Simulation summary

[HSE12+SOC] Sn5S8Se2 (C2/m) (remark: doubtful: the k-points may have missed a band edge, or a crossing of bands): calculated bandgap energy = 2.0 eV; vs observed: SnS1.6Se0.4 (alloy, P-3m1): band gap = 1.9 eV (300 K, piezoreflectance)